lanthanum oxytelluride (space group I4/mmm, no. 139) / PET-OMAD-S (machine-learned potential) / volume per atom 21.2 A^3/atom; vs experiment: volume 22.26 Å³/atom (diffraction)
Mo3VSi4 (space group Pmmm) / r2SCAN meta-GGA / volume per atom 13.8 A^3/atom
Ag7In (space group Fm-3m, no. 225) / revTPSS / volume per atom 17.2 A^3/atom
InGa2As3 (space group Imm2) / AM05 / volume per atom 24.5 A^3/atom
MgAuZn (space group Pm, no. 6) / HSE06 hybrid DFT / volume per atom 16.9 A^3/atom
Mg3SeS2 (space group Cmcm, no. 63) / r2SCAN meta-GGA / volume per atom 18.6 A^3/atom
Ti2AlN (space group P6_3/mmc, no. 194), ε_[1-100] = +2%, uniaxial / DFT (PBEsol) / volume per atom 13.0 A^3/atom
Ba2AuP (space group R3m) / optB88-vdW / volume per atom 35.6 A^3/atom